First-principles data

| crystal | space group | system | theory | theoretical E<sub>g</sub> [eV] | measured |
|---|---|---|---|---|---|
| orthorhombic Na<sub>2</sub>MgCl<sub>4</sub> | Pbam, orthorhombic | - | r²SCAN | 5.80 | - |
| orthorhombic Na<sub>2</sub>O<sub>2</sub> | Immm, orthorhombic | - | r2SCAN+rVV10 | 2.49 | - |
| tetragonal SnIF | P4/nmm, tetragonal | - | r2SCAN+rVV10 | 1.73 | - |
| monoclinic As<sub>2</sub>Se<sub>2</sub>S | Cm, monoclinic | - | HSE06 | 0.88 | As2Se2S (amorphous): optical gap = 1.94 eV |
| monoclinic Be(OH)<sub>2</sub> | C2, monoclinic | start: r²SCAN | GW (G0W0@r2SCAN) | 9.06 | - |
| monoclinic NaLa<sub>2</sub>RhO<sub>6</sub> | P2<sub>1</sub>/c, monoclinic | - | r²SCAN | 0.05 | - |
| α-SnSe | Pnma, orthorhombic | - | HSE06 | 0.36 | band gap = 0.9 eV (orthorhombic GeS type) |
| Cs2Tl5SbF10 | P4mm | - | r2SCAN+rVV10 | 3.49 | - |
| trigonal CuGaTeI | P3m1, trigonal | - | HSE06 | 1.69 | - |
| hexagonal Zr<sub>3</sub>TiOs<sub>3</sub>Si<sub>2</sub> | P-62m, hexagonal | - | r²SCAN | 0.00 | - |
| monoclinic MnCl<sub>2</sub> | P2/m, monoclinic | - | r2SCAN+U | 3.89 | - |
| rhombohedral NaLi<sub>2</sub>Pt<sub>2</sub>Zn<sub>3</sub> | R3m, rhombohedral | - | r²SCAN | 0.00 | - |
| rhombohedral GdAlO<sub>3</sub> | R-3c, rhombohedral | - | HSE06 | 6.57 | GdAlO3 (Pnma): optical gap = 7.08 eV (host exciton energy) |
| cubic NaCa<sub>2</sub>Tl | Fm-3m, cubic | - | r²SCAN | 0.00 | - |
| orthorhombic BaZn<sub>2</sub>Sb<sub>2</sub> | Pnma, orthorhombic | - | HSE06 | 0.27 | - |
| monoclinic Li<sub>4</sub>AlTaN<sub>4</sub> | P2/m, monoclinic | - | HSE06 | 2.32 | - |